Meep, on r2SCAN with the gap of HSE06 predicts that KAsO3 (space group P-1) has a metalens zone efficiency at 365 nm of 24.1 %.
r2SCAN gives pyrochlore Lu2Sn2O7 a ρ_calc of 8.50 g cm⁻³, an E_hull (compound itself excluded from the hull) of -18 meV per atom and an energy of cohesion of 5.98 eV/atom.
r2SCAN+rVV10 gives Sr2Zn2GaSi (space group Fmmm) an average volume per atom of 24.4 Å³/atom.
r2SCAN+U with the gap of HSE06, with independent particles predicts that LiMnVO4 (space group Cmcm) has a k_film(248 nm) of 0.54 and a film refractive index at 248 nm of 2.80.
r2SCAN gives Hf3As2(100) surface (space group Pnma) an electron work function of 4.02 eV.
r2SCAN gives double perovskite Ba2InSbO6 a magnetic moment of 0.00 μB/atom.
r2SCAN predicts that CuCd3InS5(01-1) surface (space group P1) has an E_surf of 0.37 J/m².
a photodiode's simulation (drift-diffusion, with HSE06's gap and AMSET on r2SCAN's bands) gives calcite-type ScBO3 (wavelength: 150, thickness: 2000, diameter: 50, bias: 3, gap: HSE06, bands: semilocal) a bandwidth (BW) as a photodiode of 1.24 GHz, a quantum efficiency η at λ = 150 nm of 100 %, a bandwidth-efficiency product (BEP) of 1.24 GHz and a photocurrent density at saturation of 132.2 A/cm².
r2SCAN predicts that Zr3Mn4Ge4 (space group Immm) has a shear modulus of 76 GPa and a Young's modulus of 185 GPa.
r2SCAN+DMFT at 600 K with a fixed double counting gives Fe5GaAl4 (space group P4/mmm) a resistivity change with the assumed scattering rate scaled by 0.1 of 21 %, a paramagnetic-state power factor at 600 K from dynamical mean-field theory of 0.5 μW/(cm K²) and a κ_e(600 K) from paramagnetic DMFT of 14.4 W m⁻¹ K⁻¹.
a fit to the RPA's screening (on r2SCAN's bands) predicts that Mg2In2S5 (space group P-3m1) has a range-separation parameter of the model dielectric function of 1.24 Å⁻¹.
PBEsol gives TiV3 (space group Cmmm) a computed VBM–CBM gap of 0.00 eV.
r2SCAN+rVV10 gives HgGeSe(111) surface (space group P2_1/m) (remark: perhaps lowered by a distortion) an E_surf of 0.38 J/m².
r2SCAN with independent particles and HSE06's gap, at long wavelengths gives Bi2SeS2 (space group Pnma) a static birefringence Δn (IPA) of 0.414 and a long-wavelength refractive index (IPA) of 3.30.
HSEsol predicts that CsPrHgSe3 (space group Cmcm) has an average volume per atom of 32.3 Å³/atom. Measurements on it find a volume of 31.99 Å³/atom (153 K, diffraction).
r2SCAN+rVV10 predicts that ZnInAlS4 (space group I-4) has a K_0 of 47 GPa.
linear response in r2SCAN predicts that CuCd4Se5 (space group I-4) has a λ_ep of 0.22.
r2SCAN predicts that cubic LaAlO3(110) surface (space group Pm-3m) has an E_surf of 1.65 J/m².
r2SCAN, harmonic predicts that V3Cr2B6 (space group Cmmm) has an upper limit of the r2SCAN phonon spectrum of 934 cm-1, a lowest r2SCAN phonon frequency at zone-boundary points q = G/2 (negative if imaginary) of 98 cm-1, a ratio of the frequencies just above and just below the lowest phonon gap in r2SCAN (1 for a gapless spectrum) of 1.3 and a volumetric heat capacity at 298 K in the harmonic approximation (r2SCAN) of 3.184 MJ/(m³·K).
HSE06 with independent particles, at long wavelengths gives NaBiO2 (space group C2/c) a static-limit birefringence Δn(0) at the HSE06 independent-particle level of 0.107 and a n(0) (HSE06, IPA) of 2.13.
r2SCAN gives Hf3Ga3C (space group Fd-3m) a ρ_calc of 11.11 g cm⁻³, an E_hull (compound itself excluded from the hull) of 135 meV per atom, an energy of cohesion of 5.61 eV/atom and an electronic density of states at the Fermi level N(E_F) of 0.40 per eV per atom.
r2SCAN predicts that CdWN2 (space group P6_3/mmc) has an average volume per atom of 11.3 Å³/atom.
r2SCAN+rVV10 predicts that Cs2AgSbCl6 double perovskite has a computed VBM–CBM gap of 1.56 eV.
r2SCAN gives Mn7C3 (space group Pnma) a maximum on-site magnetic moment of 3.10 Bohr magnetons, a spontaneous magnetization of 0.00 T and an absolute spin polarisation at the Fermi level of 0.00 %.